formula, space group, system, functional, result, measured
Nb₂ZnC, "P6₃/mmc, No. 194", -, r2SCAN, density 7.522 g/cm³; mean distance to the nearest neighbour 2.345 Å; lattice constant a 3.137 Å; lattice constant c 13.63 Å; mean distance from the Zn site to its 12 nearest neighbours 2.994 Å, -
Fe₄Ga₃, "I4/mmm, No. 139", -, r2SCAN, density 7.943 g/cm³; mean distance to the nearest neighbour 2.526 Å; lattice constant a 3.097 Å; lattice constant c 18.86 Å; mean distance from the Ga site to its 14 nearest neighbours 2.765 Å, -
Mg₂YZn₄, "I4/mmm, No. 139", -, r2SCAN, density 5.205 g/cm³; mean distance to the nearest neighbour 2.676 Å; lattice constant a 6.801 Å; lattice constant c 5.505 Å; mean distance from the Y site to its 20 nearest neighbours 3.385 Å, -
Ta₃NbNi₂, "Amm2, No. 38", -, r2SCAN, density 13.55 g/cm³; mean distance to the nearest neighbour 2.606 Å; lattice constant a 3.596 Å; lattice constant b 4.206 Å; lattice constant c 12.21 Å; mean distance from Ta to its 12 nearest neighbours 2.839 Å, -
LaTe2, P21/c, -, r2SCAN, density 6.686 g/cm³; mean distance to the nearest neighbour 3.181 Å; lattice constant a 9.247 Å; lattice constant b 4.585 Å; lattice constant c 9.234 Å; β of the conventional cell 90.09 °, "LaTe2 (Fe2As structure, P4/nmm): density = 6.82 g/cm³"
InAl₃As₃P, "P3m1, No. 156", -, r2SCAN, density 3.978 g/cm³; mean distance to the nearest neighbour 2.452 Å; lattice constant a 4.040 Å; lattice constant c 13.33 Å; mean distance from the P site to its 4 nearest neighbours 2.426 Å, -
KGeAs, "R3m, No. 160", -, r2SCAN, density 3.781 g/cm³; mean distance to the nearest neighbour 2.815 Å; lattice constant a 3.876 Å; lattice constant c 18.90 Å; mean distance from the As site to its 3 nearest neighbours 2.542 Å, -
Cu₂SnSb, "R3m, No. 160", -, r2SCAN, density 7.669 g/cm³; mean distance to the nearest neighbour 2.661 Å; lattice constant a 4.054 Å; lattice constant c 16.77 Å; mean distance from the Cu site to its 7 nearest neighbours 2.715 Å, -
Ti₂Pb, "P6₃/mmc, No. 194", -, r2SCAN, density 8.841 g/cm³; mean distance to the nearest neighbour 2.798 Å; lattice constant a 4.805 Å; lattice constant c 5.691 Å; mean distance from the Pb site to its 11 nearest neighbours 2.975 Å, -
NaLi₃Sr₂O₄, "Cm, No. 8", -, PBEsol, density 3.679 g/cm³; mean distance to the nearest neighbour 2.101 Å; lattice constant a 12.94 Å; lattice constant b 3.501 Å; lattice constant c 6.321 Å; β of the conventional cell 116.8 °, -
Co₂TaSi₂, "I4/mmm, No. 139", -, r2SCAN, density 9.472 g/cm³; mean distance to the nearest neighbour 2.315 Å; lattice constant a 3.589 Å; lattice constant c 9.663 Å; mean distance from the Ta site to its 16 nearest neighbours 2.897 Å, -
V₃InC₂, "P6₃/mmc, No. 194", -, r2SCAN, density 6.865 g/cm³; mean distance to the nearest neighbour 2.166 Å; lattice constant a 2.977 Å; lattice constant c 18.38 Å; mean distance from the In site to its 12 nearest neighbours 2.947 Å, -
oxide argyrodite Li₆PO₅Br, -, -, r2SCAN, density 2.728 g/cm³; mean distance to the nearest neighbour 1.857 Å; lattice constant a 8.272 Å; mean distance from the Br site to its 12 nearest neighbours 2.928 Å, a = 8.297 Å (X-ray diffraction)
In4SiGe3O14, P1, -, HSE06, density 5.560 g/cm³; mean distance to the nearest neighbour 1.779 Å; lattice constant a 4.895 Å; lattice constant b 5.464 Å; lattice constant c 10.45 Å; mean distance from Si to its 4 nearest neighbours 1.633 Å, -
L12 HfPt3, Pm-3m, -1.5% biaxial strain in the (001) plane, r2SCAN, density 20.03 g/cm³; mean distance to the nearest neighbour 2.791 Å; shortest distance from Hf to its first shell of neighbours 2.791 Å; longest distance from Hf to its first shell of neighbours 2.833 Å; strain normal to the (001) plane 1.450 %, -
V₂CGa, "R3̄m, No. 166", -, r2SCAN, density 6.403 g/cm³; mean distance to the nearest neighbour 2.185 Å; lattice constant a 2.919 Å; lattice constant c 19.36 Å; mean distance from the Ga site to its 12 nearest neighbours 2.821 Å, V2CGa (P63/mmc): density = 6.39 g/cm³ (theoretical density from lattice parameters)
WRu₅Al₄, "P4/mmm, No. 123", -, r2SCAN, density 9.742 g/cm³; mean distance to the nearest neighbour 2.587 Å; lattice constant a 2.994 Å; lattice constant c 15.15 Å; mean distance from the W site to its 8 nearest neighbours 2.644 Å, -
LiBa2AgSb2, P-6m2, -, r2SCAN, density 5.492 g/cm³; mean distance to the nearest neighbour 3.095 Å; lattice constant a 4.884 Å; lattice constant c 9.264 Å; mean distance from the Sb site to its 3 nearest neighbours 2.820 Å, -
Al₂GaP₃, "P3m1, No. 156", -, r2SCAN, density 2.938 g/cm³; mean distance to the nearest neighbour 2.365 Å; lattice constant a 3.865 Å; lattice constant c 9.464 Å; mean distance from the Ga site to its 4 nearest neighbours 2.367 Å, -
W2Ru3Al3, P-6m2, -, r2SCAN, density 10.82 g/cm³; mean distance to the nearest neighbour 2.662 Å; lattice constant a 5.601 Å; lattice constant c 4.246 Å; mean distance from the Al site to its 12 nearest neighbours 2.738 Å, -
Al₃N₂P, "P31m, No. 157", -, r2SCAN, density 2.922 g/cm³; mean distance to the nearest neighbour 1.969 Å; lattice constant a 5.822 Å; lattice constant c 5.418 Å; mean distance from the Al site to its first shell of neighbours 2.001 Å, -
Lu₂YAlO₆, "R3̄, No. 148", -, r2SCAN, density 7.593 g/cm³; mean distance to the nearest neighbour 2.016 Å; lattice constant a 5.610 Å; lattice constant c 13.52 Å; mean distance from the Lu site to its 6 nearest neighbours 2.266 Å, -
V2PtS4Se2, C2/m, -, r2SCAN+D3(BJ), density 5.722 g/cm³; mean distance to the nearest neighbour 2.360 Å; lattice constant a 12.38 Å; lattice constant b 3.395 Å; lattice constant c 8.309 Å; β of the conventional cell 104.2 °, -
Zr4Ag4AlGa3, Imm2, -, r2SCAN, density 7.788 g/cm³; mean distance to the nearest neighbour 2.732 Å; lattice constant a 4.493 Å; lattice constant b 12.59 Å; lattice constant c 7.782 Å; mean distance from Al to its 3 nearest neighbours 2.584 Å, -